{"formula": "KCu2As", "sg": "R-3m", "xc": "the learned potential PET-MAD, at its own relaxed structure and not DFT's", "volume, as a learned potential alone relaxes it [Å³ per atom]": 22.15, "formation energy, as a learned potential alone relaxes it [eV per atom]": -0.235, "energy above rivals, as a learned potential alone relaxes it [meV per atom]": 66}
{"formula": "Mn5O8", "sg": "#166", "xc": "HSE06 hybrid DFT", "band gap by HSE06 [eV]": 1.55}
{"formula": "CaO2H2", "sg": "P21/c", "xc": "DFT (PBE)", "density [g/cm³]": 2.48, "energy above competing phases [meV/atom]": 33, "cohesive energy [eV/atom]": 4.39, "experiment": "CaO2H2 (P-3m1): cohesive energy 2097.9 kJ/mol (298 K, standard enthalpy of atomisation); CaO2H2 (portlandite, P-3m1): density 2.2415 g/cm³ (299 K, X-ray density)"}
{"formula": "RbTaCl6", "sg": "#225", "xc": "r2SCAN+rVV10", "density [g/cm³]": 2.27, "energy above competing phases [meV/atom]": 122, "cohesive energy [eV/atom]": 3.90}
{"formula": "ThMnH3", "sg": "#123", "xc": "r2SCAN meta-GGA", "density [g/cm³]": 9.21, "cohesive energy [eV/atom]": 3.42, "states at Fermi level [per eV per atom]": 0.476}
{"formula": "HgIBr (mercury(II) bromide iodide)", "sg": "#4", "xc": "HSE06 hybrid DFT", "theoretical band gap [eV]": 2.87, "experiment": "HgIBr (alloy, Cmc21): band gap 2.7 eV (approximate absorption edge from UV-vis diffuse reflectance)"}
{"formula": "LaRh3Si2", "sg": "#191", "xc": "DFT (PBE)", "theoretical band gap [eV]": 0.00, "experiment": "LaRh3Si2 (Imma): band gap 0 eV (a metal, no gap)"}
{"formula": "LiUI6", "sg": "#5", "xc": "r2SCAN+rVV10", "magnetic moment [μB per atom]": 0.00}
{"formula": "AsCl7", "sg": "#160", "xc": "PBE+D3", "theoretical least direct gap [eV]": 1.07}
{"formula": "Y2Ti2O4Se3", "sg": "#139", "xc": "HSE06 hybrid DFT", "volume [Å³ per atom]": 17.2}
{"formula": "CsSr2ReO6", "sg": "#85", "xc": "r2SCAN meta-GGA", "density [g/cm³]": 6.26, "energy above competing phases [meV/atom]": 18, "cohesive energy [eV/atom]": 5.36}
{"formula": "Y2AgAu4In", "sg": "#166", "xc": "r2SCAN meta-GGA", "density [g/cm³]": 11.97, "cohesive energy [eV/atom]": 4.10, "states at Fermi level [per eV per atom]": 0.453}
{"formula": "Au2PdSn", "sg": "Pmmn", "xc": "r2SCAN meta-GGA", "magnetic moment [μB per atom]": 0.00}
{"formula": "CsK2Bi", "sg": "#225", "xc": "HSE06 hybrid DFT", "theoretical band gap [eV]": 0.93}
{"formula": "PbHg2I6", "sg": "#2", "xc": "a learned potential, which relaxed it where DFT didn't", "volume, as a learned potential alone relaxes it [Å³ per atom]": 38.99, "formation energy, as a learned potential alone relaxes it [eV per atom]": -0.405, "energy above rivals, as a learned potential alone relaxes it [meV per atom]": 42}
{"formula": "Na2AgYCl6", "sg": "#148", "xc": "r2SCAN meta-GGA", "magnetic moment [μB per atom]": 0.00}
{"formula": "K2CuFeF6", "sg": "#225", "xc": "r2SCAN meta-GGA", "largest atomic moment [μB]": 3.87, "magnetisation [T]": 0.00, "lead of parallel spins over the best other order [meV per magnetic atom]": -10}
{"formula": "calcite-type vanadium borate", "xc": "r2SCAN+U+rVV10", "volume [Å³ per atom]": 8.9, "experiment": "volume 8.64 Å³/atom (diffraction)"}
{"formula": "Pb2FeReO6", "sg": "#74", "xc": "r2SCAN+U", "largest atomic moment [μB]": 3.91, "magnetisation [T]": 0.00, "size of the spin polarisation at Fermi level [%]": 0.0, "lead of parallel spins over the best other order [meV per magnetic atom]": -9}
{"formula": "SbP6Cl3", "sg": "#157", "xc": "r2SCAN+rVV10", "magnetic moment [μB per atom]": 0.00}
{"formula": "NaTl2GaF6", "sg": "Fm-3m", "xc": "HSE06 hybrid DFT", "magnetic moment [μB per atom]": 0.00}
{"formula": "K2W3Mo3Te6", "sg": "#11", "xc": "r2SCAN+rVV10", "bulk modulus [GPa]": 16}
{"formula": "LiV3O4", "sg": "I4/mmm", "xc": "r2SCAN+rVV10", "theoretical band gap [eV]": 0.21}
{"formula": "BaCoTeO6", "sg": "P312", "xc": "r2SCAN+U", "density [g/cm³]": 5.38, "energy above competing phases [meV/atom]": 3}